Simulation summary

NaSnAs (space group R3m, rhombohedral); MACE-MPA-0 (machine-learned potential); GH 15.50 GPa; VRH-averaged elastic modulus E 39.57 GPa; elastic stiffness c11 58.01 GPa; elastic stiffness c12 16.84 GPa; elastic stiffness c13 15.35 GPa; elastic stiffness c33 54.52 GPa
Ti4W5 (space group P-3m1); PET-OMat-S (machine-learned potential); formation energy 0.0 eV per atom
SnSiO3 (space group R-3, rhombohedral); GGA-PBEsol; B0 49 GPa
MgBi4O8 (space group P-1, triclinic), under biaxial strain of -2% in the (001) plane; evGW0@r2SCAN; calculated min. direct gap 2.469 eV
BaCa4Cd (space group P4/mmm, tetragonal), under biaxial strain of +3% in the (001) plane; PET-OMAD-S (machine-learned potential); E(ε) − E(0) 4.712 meV atom⁻¹; average in-plane stress (σxx + σyy)/2 (tensile > 0) 0.657 GPa
HfNb3Sn2 (space group Amm2, orthorhombic); SCAN+rVV10; DOS within ~0.2 eV of EF 0.647 states/eV per atom
Tl2AsF5 (space group I4mm, tetragonal); r2SCAN meta-GGA; electron band mass 0.62 m₀
Mg2Au4Se3S5 (space group P1); HSE06 hybrid DFT; formation energy -0.4 eV per atom
YBiO2I2 (space group P4mm, tetragonal), under biaxial strain of +2% in the (001) plane; MACE-MPA-0+D3(BJ) (machine-learned potential); lowest Γ-point phonon frequency excluding acoustic modes (imaginary reported as negative) 34.28 cm-1
ZrTiV4Mo6 (space group C2/m); SevenNet-0 (machine-learned potential); atomic volume 16 A^3/atom
LaCu2InO4 (space group P-3m1, trigonal); r2SCAN meta-GGA (remark: doubtful); harmonic average of the effective mass of holes over crystal directions 3.628 m₀
LiZrRuSb (space group F-43m, cubic); PET-OMAD-S (machine-learned potential) (remark: without LO-TO splitting); highest-frequency Γ mode without LO–TO splitting 372 cm-1
CeCoGe3 (space group Fmm2); r2SCAN+rVV10; DOS within ~0.4 eV of EF 1.715 states/eV per atom
VSe2 (space group R3m), at 2 GPa; rVV10 (remark: without LO-TO splitting); highest-frequency Γ mode without LO–TO splitting 322 cm-1
Ba4SiGeS4Se4 (space group Pm, monoclinic); MACE-MPA-0 (machine-learned potential); atomic volume 30 A^3/atom
AgSc2AsSe2 (space group I-4m2, tetragonal); r2SCAN meta-GGA; atomic volume 28 A^3/atom
Au2GaAlSe4 (space group I-42m, tetragonal); GGA-PBEsol; formation energy -0.3 eV per atom
HfPdNiAl (space group P63mc); HSE06 hybrid DFT; atomic volume 16 A^3/atom
Ca2CuPtN (space group P4/mmm); optB88-vdW; formation energy -0.8 eV per atom
YScIn2N4 (space group P2/m, monoclinic); r2SCAN meta-GGA; lowest Γ-point phonon frequency excluding acoustic modes (imaginary reported as negative) 112.1 cm-1; direction-averaged lattice contribution to the thermal conductivity at 300 K 8.454 W/m-K; direction-averaged lattice contribution to the thermal conductivity at 300 K with every element isotopically pure 8.457 W/m-K
PbSiO3 (space group Pm-3m, cubic), under biaxial strain of -3% in the (001) plane; r2SCAN meta-GGA (remark: without LO-TO splitting); highest-frequency Γ mode without LO–TO splitting 650 cm-1
La2InGe3Al4 (space group Amm2, orthorhombic); GGA-PBEsol; DOS within ~0.2 eV of EF 0.466 states/eV per atom; GH 14.31 GPa; VRH-averaged elastic modulus E 40.23 GPa; νH 0.405; longitudinal acoustic velocity (polycrystalline average) 3.974 km s⁻¹; polycrystalline shear wave velocity 1.586 km s⁻¹
GaAlP2 (space group R3m, rhombohedral), pressurized to 3 GPa; r2SCAN meta-GGA; atomic volume 20 A^3/atom
alpha-ZnP2 (space group P43212, tetragonal), [001] axis strained uniaxially by -2.25%; HISS; calculated min. direct gap 2.384 eV; vs measured: unstrained ZnP2 (P43212): smallest direct gap = 2.46 eV (at an unstated temperature)